When a Bi-on-Ta substitution (Bi_Ta) in HfTaN (P4/nmm, #129) (1 out of 8) is calculated with r²SCAN+SOC (remark: doubtful: it includes the strain energy of another functional's geometry), the substitution energy is 3.39 eV.
When ZrPd2Au (I4/mmm, #139) is calculated with SCAN+rVV10 (remark: doubtful: it includes the strain energy of another functional's geometry), the heat of formation is -0.85 eV per atom.
When Pb8S7Se (Cmmm, #65) is calculated with HSE06, the calculated max. energy gap near E_F is 0.804 eV and the calculated energy of the lowest unoccupied state relative to the highest occupied state is 0.804 eV.
When a neutral K vacancy defect (v_K) in KTiS2 (R3m, #160) (28-atom cell, chemical potentials of the pure elements) is calculated with PBEsol, the formation enthalpy is 0.61 eV.
We ran TASK on a neutral Cd vacancy defect (v_Cd) (site 4 of 5) in Cd5ZnTe6 (Pm, #6) (24 atoms per supercell) and found that its calculated max. energy gap near E_F is 2.026 eV and its calculated energy of the lowest unoccupied state relative to the highest occupied state is 0.000 eV.
When a Te-on-I substitution (Te_I) (site 2 of 5) in CdI2 (P-3m1, #164) (1 out of 30) is calculated with LDA, the calculated max. energy gap near E_F is 1.590 eV and the calculated energy of the lowest unoccupied state relative to the highest occupied state is 0.000 eV. Experiment gives undoped CdI2 (P63mc) a band gap of 3.47 eV (an indirect gap, at an unstated temperature, from the absorption edge).
When a neutral Rh vacancy defect (v_Rh) in Ca2RhAgN (P4/mmm, #123) (30 atoms per supercell) is calculated with r2SCAN, the N(E) within ~0.4 eV of E_F is 0.379 states/eV per atom.
We ran PBEsol on the BaAuGa2(11-20) surface (R-3m, #166) (8.8 Å thick film) and found that its N(E) within ~0.2 eV of E_F is 0.534 states/eV per atom.
We ran HSE06 on a neutral Zn vacancy defect (v_Zn) (site 1 of 4) in Mg3CdZn4O8 (P3m1, #156) (48 atoms per supercell) (remark: doubtful) and found that its net μ_spin per cell is 2 μB.
We ran r2SCAN on a neutral Al-on-Zr antisite defect (Al_Zr) (site 5 of 5) in Zr12AgAl3 (P4/mmm, #123) (32 atoms per supercell) and found that its N(E) within ~0.4 eV of E_F is 0.912 states/eV per atom.
We ran r²SCAN+SOC on SrLaAuSTe2 (Cmcm, #63) (remark: doubtful: it includes the strain energy of another functional's geometry) and found that its heat of formation is -1.58 eV per atom.
We ran PBEsol on a N-on-O substitution (N_O) in Ba2RuFeO6 (Fm-3m, #225) (1 out of 24) (remark: not the ground state; doubtful) and found that its N(E) within ~0.4 eV of E_F is 0.462 states/eV per atom, its spin polarisation near the Fermi level is 41.93 % and its largest atomic spin magnetic moment is 3.560 μB.